Computed values

PtAu2 (Cmcm) by PBEsol => energy of formation 0.1 eV per atom
CdPbAs2 (P-4m2), on the lattice of CdSnAs2 by r²SCAN => mean distance to the nearest neighbour 2.620 Å, mean distance from the Pb site to its 4 nearest neighbours 2.688 Å
body-centered cubic elemental sodium, -0.75% equibiaxial strain in (111) by HSE06 => density of states within about 0.2 eV of the Fermi level 0.403 states/eV per atom, mean Fermi velocity 12.23 10⁵ m/s
Sn5Si3 (P-43m) by PBEsol => volume 29 Å³ per atom
KAgN2S6 (R3m) by SOGGA => energy of formation 0.3 eV per atom
Cd5Hg3S8 (P3m1) by r2SCAN50 => calculated band gap 3.7 eV
In2GeTe (I-42d) by HSE06 => calculated band gap 0.4 eV
Al6AsPS4 (C2/m) by PET-MAD-S 1.6 (machine-learned potential) => volume 17 Å³ per atom
Y2GeBr2 (C2/m) by r2SCAN+D3(BJ) => highest zone-centre vibration of the computed cell 229.2 cm⁻¹
AlCl2I (C2/m) by GW (G0W0 from PBE) => calculated band gap 6.3 eV
BaCaAg2Te2F2 (P4mm), under an applied pressure of 1 GPa by MN15-L => calculated band gap 1.6 eV
Y2Au2SO3 (Pm) by OFR2 (remark: doubtful: it includes the strain energy of another functional's geometry) => energy of mixing from YAuO2 and YAuS2 in the R-3m structure 81.07 meV/atom
InAl3P2Sb2 (R3m), +0.5% equibiaxial strain in (0001) by PET-OMat-S (machine-learned potential) => volume 27 Å³ per atom
InAl3As2SbP (Pm) by PET-MAD-S 1.6 (machine-learned potential) => elastic Debye temperature 318.4 K
Ag2Al2STe3 (C2) by PBEsol => elastic Debye temperature 206.8 K
IrPdSi (F-43m) by PET-OMAD-S (machine-learned potential) => volume 15 Å³ per atom
ZnAlBSe4 (I-4) by PBEsol => calculated band gap 2.2 eV
rock salt cadmium(II) selenide, under an applied pressure of 0.5 GPa by r²SCAN => volume 23 Å³ per atom [observed: CdSe (P63mc) at ambient pressure: volume = 28.05 Å³/atom (diffraction)]
Y3Si2 (R-3m) by HSEsol => density of states within about 0.2 eV of the Fermi level 0.894 states/eV per atom
Gd2La2O3N (Pm) by r²SCAN => density of states within about 0.4 eV of the Fermi level 0.311 states/eV per atom, spin polarisation near the Fermi level -3.83 %, shear modulus (Hill average) 82.23 GPa, Young's modulus (Hill average) 206.2 GPa, highest zone-centre vibration of the computed cell 413.4 cm⁻¹, largest spin moment on one atom 6.940 μB
YSn3As4 (Pm-3m) by r²SCAN => energy of formation -0.4 eV per atom
L21 TaNi2Ga by LDA => volume 13 Å³ per atom [observed: volume = 13.05 Å³/atom (diffraction)]
tetragonal lanthanum orthovanadate (I41/amd) by PET-OMAD-S (machine-learned potential) => bulk modulus 60 GPa [observed: LaVO4 (I41/amd): bulk modulus = 93 GPa (nanostructure, high-pressure XRD)]
Fr2MoOI5 (I4mm), uniaxial strain ∥ [110]: -3% by PBEsol+U+SOC (remark: not the ground state) => net moment 0.1 μB per atom